Computed values

## Li6UO6 (R-3m), +2% uniaxial strain along [1-100]
r²SCAN results
atomic volume: 11.5 Å^3/atom
measured: unstrained Li6UO6 (R-3m): volume 11.35 Å³/atom (diffraction)

## RuPdNi2B2 (Fmm2)
GGA-PBEsol results
atomic volume: 10.0 Å^3/atom